FeOCl-type TiNBr, sheet, 2 monolayers by PBE+D3(BJ) → computed smallest direct gap 0.615 eV
(11-20)-oriented InGaPAs surface (P3m1), 8.1 Å thick layer by PBE → computed smallest direct gap 1.483 eV
yttrium scandium indium nitride Y2Sc2InN5 (I4/mmm), (110) surface, 9.5 Å thick layer by r2SCAN+rVV10 → computed smallest direct gap 0.721 eV
GeAsSe (Pnna), sheet, 3 layers by PBEsol+D3(BJ) → computed smallest direct gap 1.634 eV
scandium gallium aluminum nitride ScGaAlN3 (Imm2), (010) surface, 8.8 Å thick layer by r2SCAN → computed smallest direct gap 2.365 eV
Al4GeO8 (C2/m), (001) surface, 7.6 Å film by r2SCAN → computed smallest direct gap 2.246 eV
cotunnite-type CaH2 (Pnma), (010) surface, 8.8 Å film by HSE06@PBE → computed smallest direct gap 4.332 eV
Li3Sb (Fm-3m) by HSEsol → computed smallest direct gap 3.029 eV [lab value: Li3Sb (Fm-3m): smallest direct gap 3.1 eV (film, optical)]
Ga2AlPAs2 (P3m1), (11-20) surface, 4.0 Å film by HSE06@PBE → computed smallest direct gap 2.610 eV
CdI2-type MgI2 (P-3m1), sheet, 3 monolayers by HSE06@PBE → computed smallest direct gap 4.866 eV
cadmium zinc chloride CdZnCl4 (P2/m), sheet, 3 monolayers by PBE+D3(BJ) → computed smallest direct gap 3.834 eV
rutile TiO2 (P42/mnm), (110) surface, 12.9 Å film by rVV10 → computed smallest direct gap 2.115 eV [lab value: bulk TiO2 (rutile, P42/mnm): smallest direct gap 3.2 eV]
PbCdSSe (R3m) by HSE03 → computed smallest direct gap 1.374 eV
(110)-oriented zinc-blende SnGe surface, H-capped slab of thickness 6.5 Å by r2SCAN → computed smallest direct gap 1.532 eV
(11-20)-oriented SrFCl surface (P63/mmc), 6.2 Å thick layer by HSE06@PBE → computed smallest direct gap 6.166 eV
(110)-oriented B3 ZnO surface, 11.3 Å thick layer by r2SCAN → computed smallest direct gap 1.468 eV [lab value: bulk ZnO (zinc blende, F-43m): band gap 3.27 eV]
Ge2N2O (Cmc21) by HSE06@PBE → computed smallest direct gap 4.263 eV
alpha-GeSe (Pnma), sheet, 3 layers by HSE06 → computed smallest direct gap 1.375 eV [lab value: GeSe (Pnma): smallest direct gap 1.52 eV (nanostructure, 4 layers, diffuse reflectance)]
(001)-oriented diamond cubic Si surface, H-capped slab of thickness 8.2 Å by HSE06 → computed smallest direct gap 2.183 eV [lab value: bulk Si (crystalline silicon, Fd-3m): smallest direct gap 3.35 eV (E0' transition)]
GeBi2Te4 (R-3m), sheet, 1-layer by vdW-DF-C09 → computed smallest direct gap 1.204 eV [lab value: bulk GeBi2Te4 (R-3m): band gap 0.2 eV (0 K)]
(100)-oriented Hg2ZnSeTe2 surface (Imm2), 4.4 Å thick layer by PBEsol → computed smallest direct gap 1.289 eV
(100)-oriented CaHfO2Te surface (I4mm), 7.6 Å thick layer by PBE → computed smallest direct gap 1.218 eV
Rb2ClI (P4/mmm) by PBE+D3(BJ) → computed smallest direct gap 3.547 eV
hafnium tin oxide HfSnO4 (P2/c), (001) surface, 7.9 Å thick layer by PBE → computed smallest direct gap 2.145 eV